DFT results

Pb3STe2 (space group #139), -2.4% axial strain in the [001] direction; GGA-PBEsol; volume: 30.3 Å³/atom
BeZnO2 (space group #31), (001)-plane biaxial strain: -3%; GGA-PBE; unit-cell parameter a: 2.849 Å; b-axis length: 5.240 Å; unit-cell edge length c: 4.843 Å; volumetric mass density: 4.887 g/cm3; mean nearest-neighbour (NN) spacing: 1.711 Å; shortest Be–neighbor distance in the first coordination shell: 1.589 Å
CuZn2O3 (space group P3m1); GGA-PBE (remark: doubtful); average DOS within approximately ±0.4 eV of the Fermi level: 0.493 states/eV per atom; spin polarization near the Fermi level: -7.25 %
YAu2Tl (space group #225); r²SCAN; heat of formation: -0.62 eV per atom
GaB3As4 (space group #25); revTPSS; volume: 15.7 Å³/atom
platinum disulfide (space group #164), +2% axial strain in the [1-100] direction; MACE-MPA-0+D3(BJ) (machine-learned potential) (remark: doubtful: it relaxed to a cell whose proportions differ from the given one's by over 8%); strain energy: 2.991 meV/atom; σ (uniaxial, tension positive): 2.707 GPa
thortveitite-type lutetium pyrosilicate; PET-OMat-S (machine-learned potential); volume: 12.7 Å³/atom; vs lab value: volume = 12.51 Å³/atom (293 K, diffraction)
KLaTi2O6 (space group #38); GGA-PBEsol; unit-cell parameter a: 7.805 Å; b-axis length: 5.496 Å; unit-cell edge length c: 5.497 Å; volumetric mass density: 5.208 g/cm3; mean nearest-neighbour (NN) spacing: 2.086 Å; shortest Ti–neighbor distance in the first coordination shell: 1.903 Å